{"compound": "Al3P2As", "space_group": "Cm", "method": "DFT (LDA)", "volume [Å³/atom]": 20.7}
{"compound": "InGaAl2N4", "space_group": "P-6m2", "method": "PBE+D3(BJ)-ATM", "volume [Å³/atom]": 11.7}
{"compound": "S₄SnW", "space_group": "P3m1, trigonal", "method": "rVV10", "volume [Å³/atom]": 21.2}
{"compound": "stishovite (silicon(IV) oxide)", "space_group": "P4₂/mnm, tetragonal", "method": "CHGNet 0.3.0 (machine-learned potential)", "volume [Å³/atom]": 8.0, "experimental value": "volume = 7.77 Å³/atom (300 K, diffraction)"}
{"compound": "ordered Ge₀.₉Sn₀.₁", "space_group": "Imm2, orthorhombic", "method": "GFN1-xTB (tight binding)", "volume [Å³/atom]": 25.0}
{"compound": "Cu2HgSiTe4", "space_group": "Fmm2", "method": "DFT-PBEsol", "volume [Å³/atom]": 27.4}
{"compound": "hexagonal mercury monoxide", "method": "revPBE+D3(BJ)", "volume [Å³/atom]": 17.0, "experimental value": "HgO (Imm2): volume = 16.13 Å³/atom (diffraction)"}
{"compound": "C₃Hf₂Ti", "space_group": "P3̄m1, trigonal", "method": "PET-OMAD-S (machine-learned potential)", "volume [Å³/atom]": 11.5}